Calculated properties

Hf3Zr2CrN6 [P2/m], uniaxial [100] strain of -1% | PET-OMat-S (machine-learned potential) | V/N: 11 Å³/atom
TiNbPt14 [P-1] | SevenNet-0 (machine-learned potential) | V/N: 16 Å³/atom
C6N6O3 [P2_1], (001) biaxial strain, ε = +0.75% | r2SCAN+rVV10 | V/N: 13 Å³/atom
alpha-Zn3P2, uniaxial [001] strain of +1.2% | PET-OMat-S+D3(BJ) (machine-learned potential) | V/N: 18 Å³/atom [lab value: unstrained Zn3P2 (P42/nmc): volume = 18.59 Å³/atom (diffraction)]
Bi5As4S [Immm] | DFT-r2SCAN | V/N: 27 Å³/atom
PuGa2 [P6/mmm], (11-20) biaxial strain, ε = +2.25% | DFT-PBEsol | V/N: 20 Å³/atom
MoOBrCl3 [P1] | r2SCAN+rVV10 | V/N: 24 Å³/atom
FeCo3Si2 [C2/m], at a pressure of 5 GPa | MACE-MPA-0 (machine-learned potential) | V/N: 11 Å³/atom
L12 FePt3 [Pm-3m], at a pressure of 5 GPa | MACE-MPA-0 (machine-learned potential) (remark: not the ground state) | V/N: 15 Å³/atom [lab value: FePt3 (Pm-3m) at ambient pressure: volume = 14.42 Å³/atom (diffraction)]
CdBi2S4 [R-3m], +0.75% uniaxial strain along [1-100] | HSE06+D3 | V/N: 25 Å³/atom
Kr [Im-3m], at a pressure of 2 GPa | HSE06+D3 | V/N: 38 Å³/atom
SnPtS3Te [P3m1] | rev-vdW-DF2 | V/N: 23 Å³/atom
CsNa2P [R-3m] | HSEsol | V/N: 31 Å³/atom
CaCu2O3 [Pmmn], uniaxial [100] strain of +3% | DFT-r2SCAN | V/N: 12 Å³/atom
C10H10Br4 [P2_1/c], at a pressure of 4 GPa | r2SCAN+D3(BJ) | V/N: 10 Å³/atom [lab value: C10H10Br4 (P21/c) at ambient pressure: volume = 12.87 Å³/atom (298 K, diffraction)]
GdTlSe2 [R-3m] | DFT-r2SCAN | V/N: 30 Å³/atom
2H-WTe2 [P6_3/mmc], at a pressure of 3 GPa | rev-vdW-DF2 | V/N: 24 Å³/atom
SnZrO3 [Amm2], -0.5% biaxial strain in the (010) plane | PET-OMat-S (machine-learned potential) | V/N: 15 Å³/atom
BaSe [P6_3/mmc] | DFT-r2SCAN | V/N: 37 Å³/atom [lab value: BaSe (Fm-3m): volume = 35.94 Å³/atom (diffraction)]
La2NiCd4Ge2 [I4/mmm] | DFT-r2SCAN | V/N: 23 Å³/atom
AgNCO [P2_1/m] | rev-vdW-DF2 | V/N: 15 Å³/atom [lab value: volume = 14.89 Å³/atom (diffraction)]
NbTe4 [P4/mcc], +1.5% biaxial strain in the (100) plane | N12 | V/N: 29 Å³/atom [lab value: unstrained NbTe4 (P4/mcc): volume = 27.67 Å³/atom (diffraction)]
Mn2Zr2CSi2 [I4/mmm] | DFT-PBEsol | V/N: 14 Å³/atom
HfNbSnS6 [Cm] | r2SCAN+D3(BJ) | V/N: 22 Å³/atom
Te2SeSO8 [Cm], uniaxial [100] strain of -1.6% | MACE-MPA-0 (machine-learned potential) | V/N: 16 Å³/atom
NaAlSi [P4/nmm], +2% biaxial strain in the (001) plane | PET-OMat-S (machine-learned potential) | V/N: 22 Å³/atom [lab value: unstrained NaAlSi (P4/nmm): volume = 21.03 Å³/atom (diffraction)]
Sn2Ge2SeTe3 [Pm], uniaxial [010] strain of -0.8% | rev-vdW-DF2 | V/N: 29 Å³/atom
Mg2CrTaN4 [P2/m], uniaxial [100] strain of +1.5% | SevenNet-0 (machine-learned potential) | V/N: 10 Å³/atom
rocksalt SnTe, uniaxial [111] strain of +1.5% | DFT-r2SCAN | V/N: 33 Å³/atom [lab value: unstrained SnTe (Fm-3m): volume = 31.55 Å³/atom (diffraction)]
B2 TiRu | rSCAN | V/N: 14 Å³/atom [lab value: volume = 14.42 Å³/atom (diffraction)]
Sn2SeSO10 [C2] | DFT-r2SCAN | V/N: 14 Å³/atom
rhombohedral perovskite LaCuO3 | DFT-r2SCAN | V/N: 11 Å³/atom [lab value: volume = 11.54 Å³/atom (diffraction)]